Simulation summary

Task: estimate the DFT (PBEsol) result for lithium niobate (LiNbO3) (P2_1/c, #14) (uniaxially strained by +3% along [010]).
Answer: calculated energy band gap 3.34 eV
Experimentally, unstrained LiNbO3 (R3c) has a band gap of 4.0 eV (approximate value).

Task: estimate the DFT-LDA result for palladium diphosphide (PdP2) (C2/c, #15) (remark: doubtful: the gap is so narrow that the bands may be inverted).
Answer: direction-averaged hole mass m_h (harmonic mean) 0.860 mₑ

Q: What does DFT (PBEsol) give for CaZrMn2Co2 (Imm2)?
A: The electronic DOS in a window of about ±0.2 eV centered on the Fermi energy is 1.034 states/eV per atom, the spin polarization near E_F is -14.30 % and the maximum local spin moment is 2.048 Bohr magnetons.

Task: estimate the PET-OMat-S (machine-learned potential) result for BaMnPbBi (Imm2, #44) (uniaxially strained by +3.6% along [001]) (remark: doubtful: it relaxed to a cell whose proportions differ from the given one's by over 8%).
Answer: elastic strain energy 1.923 meV/atom and applied uniaxial stress (σ > 0 for tension) 0.588 GPa

Task: estimate the LDA+U result for CrFeO3 (R3c) (+2% biaxial strain in the (0001) plane, other dimensions held).
Answer: maximum local spin moment 4.125 Bohr magnetons

Q: What does PET-OMat-S (machine-learned potential) give for Sc2AlY3N6 (P2/m)?
A: The lowest zone-centre optic mode frequency (negative when imaginary) is -47.90 1/cm.

Task: estimate the PET-MAD-S 1.6 (machine-learned potential) result for Mg5Se4Te (I-4m2) (remark: without LO-TO splitting).
Answer: highest Γ-point phonon frequency 326 1/cm

Task: estimate the DFT (PBEsol) result for WMo3N4 (Fmm2, #42) (uniaxially strained by +1.6% along [010]).
Answer: lattice parameter along the a axis 5.654 Å, unit-cell edge length b 5.784 Å, unit cell dimension c 9.837 Å, crystal density 10.90 g/cm3, mean NN distance 2.157 Å and min. Mo–1NN distance 2.157 Å

Q: What does DFT-LDA give for stishovite (silica) (shear strain of +6.75% between the [001] and [110] directions)?
A: The calculated energy band gap is 5.47 eV.
In the lab, unstrained SiO2 (P42/mnm) shows an optical gap of 8.75 eV (single crystal, 290 K, optical absorption threshold).

Q: What does GFN1-xTB (tight binding) give for InGaP2 (P3m1, #156) (uniaxially strained by +0.8% along [0001])?
A: The volume per atom is 24.2 Å^3/atom.

Q: What does DFT (PBE) give for MgCdZn2O4 (P3m1)?
A: The volume per atom is 13.4 Å^3/atom.

Task: estimate the DFT-LDA result for Fe3CoPt3Ni5 (Pmmm, #47).
Answer: magnetic moment 1.22 μB/atom

Q: What does DFT (PBEsol) give for β-Zn2V2O7 (C2/m) (remark: doubtful)?
A: The direction-averaged hole mass m_h (harmonic mean) is 2.392 mₑ.

Q: What does rSCAN give for Sr2RuNbO6 (I4/m, #87) (-1% (001) biaxial strain)?
A: The electronic DOS in a window of about ±0.2 eV centered on the Fermi energy is 0.300 states/eV per atom, the spin polarization near E_F is -99.79 % and the maximum local spin moment is 0.819 Bohr magnetons.

Q: What does PET-OMat-S (machine-learned potential) give for TaNbTiN3 (P-62c, #190)?
A: The bulk modulus is 272 GPa.

Task: estimate the RPBE result for Al2PSb (R3m, #160) (external pressure of 0.5 GPa).
Answer: volume per atom 25.6 Å^3/atom